With LDA, we obtain for CsSc(SeO3)2 in Pnma a formation energy of -2.0 eV/atom.

Calculations on pyrite-type nickel diselenide with rev-vdW-DF2 yield a formation energy of -0.3 eV/atom. When it is measured, the formation enthalpy is -109 kJ/mol (give or take 0.044, at 298 K).

With PBE, we obtain for tetragonal lead(II) oxide (PbO) in P4/nmm, no. 129 a static dielectric constant of 14. When it is measured, the static permittivity is 25.9 (tetragonal, 298 K).

With LDA, we obtain for hexagonal CsTi₃Bi₅ in P6/mmm, no. 191 a lattice constant a of 5.676 Å and a lattice constant c of 9.193 Å.

Calculations on orthorhombic RbY(TeO₃)₂ in Pnma, no. 62 with RPBE yield a volume of 21 Å³/atom. In experiments on RbY(TeO3)2 (Pnma), the volume is 17.90 Å³/atom (298 K, diffraction).

With MS2, we obtain for alpha-SrSiO3 in C2/c a lattice constant a of 12.347 Å, a lattice constant b of 7.151 Å, a lattice constant c of 10.883 Å and a cell angle β of 111.67 degrees. As measured, it has a = 12.305, b = 7.129, c = 10.861 Å (single crystal, single-crystal diffraction, on the paper's own axes).

Calculations on cubic Laves phase PrPt₂ with revPBE+D3 yield a lattice constant a of 7.715 Å. As measured, it has a = 7.709 Å.

With mTASK, we obtain for triclinic copper tungstate (r2SCAN-optimized structure) a calculated band gap of 1.6 eV. In the lab, CuWO4 (P-1) shows a band gap of 2.3 eV.

Calculations on α-tin selenide in Pnma, no. 62 with revPBE yield an isotropic shear modulus of 10.1 GPa, an isotropic Young's modulus of 24.5 GPa, an isotropic Poisson's ratio of 0.211, an elastic constant C11 of 18.5 GPa, an elastic constant C12 of 1.9 GPa and an elastic constant C13 of 5.8 GPa. As measured, it has a shear modulus of 9.7 GPa (ultrasonic pulse echo), a Young's modulus of 26.4 GPa (ultrasonic pulse echo) and a Poisson's ratio of 0.22 (α).

Calculations on zircon-type holmium orthovanadate with optB88-vdW yield a formation energy of -3.3 eV/atom.

With r2SCANh, we obtain for trigonal cesium hexafluorohafnate (Cs₂HfF₆) in P3̄m1, no. 164 a highest phonon at Γ with LO-TO splitting of 587 cm⁻¹.

With LDA, we obtain for orthorhombic Ba2SiO4 in Pnma a formation energy of -3.3 eV/atom. As measured, it has a formation enthalpy of -2287.8 kJ/mol, or -3.3874 eV/atom (298 K).

With OFR2, we obtain for cubic mercury telluride in F4̄3m, no. 216 a calculated band gap of 0.0 eV. When it is measured, the band gap is 0.0 eV (300 K).

With r2SCAN+D3, we obtain for hexagonal erbium (Er) in P6₃/mmc, no. 194 an elastic constant C33 of 91.9 GPa, an elastic constant C44 of 31.9 GPa and an elastic constant C66 of 30.4 GPa. As measured, it has a C33 of 84.45 GPa (hcp, 300 K) and a C44 of 27.53 GPa (hcp, 300 K).

With r2SCAN0, we obtain for aluminum nitride (AlN) a calculated band gap of 6.9 eV. As measured, it has a band gap of 6.23 eV (300 K).

Calculations on GdPdBi in F-43m with PBE0 yield a formation energy of -1.2 eV/atom.